Computed values

compound, space group, system, lab value, functional, remark, highest Γ-point phonon frequency [cm^-1]
CsKH6HfO6, R3, -, -, SevenNet-0 (machine-learned potential), without LO-TO splitting, 3413
ZnGeN2, R-3m, +1.5% biaxial strain in the (10-10) plane, "unstrained ZnGeN2 (Pna21): highest zone-centre phonon = 785.9 cm⁻¹ (single crystal, polarized micro-Raman)", PBEsol, without LO-TO splitting, 610
Nb2TiVO8, Pmmm, -, -, MACE-MPA-0 (machine-learned potential), without LO-TO splitting, 651
BaAl4, I4/mmm, -, -, PBEsol, without LO-TO splitting, 340
GaAl2As3, I-4m2, -2% biaxial strain in the (001) plane, -, PBE, without LO-TO splitting, 388
ferroelectric orthorhombic hafnium(IV) oxide, -, -, HfO2 (P21/c): highest zone-centre phonon = 773 cm⁻¹ (Raman scattering), PBE, without LO-TO splitting, 720
ZnSe (zinc monoselenide), P4/nmm, "+3% biaxial strain in the (001) plane, other dimensions held", "unstrained ZnSe (zincblende, F-43m): highest zone-centre phonon = 207 cm⁻¹ (Raman scattering)", PET-MAD-S 1.6+D3(BJ) (machine-learned potential), without LO-TO splitting, 236
In3Ga2AlSb6, C222, -, -, PBEsol, without LO-TO splitting, 296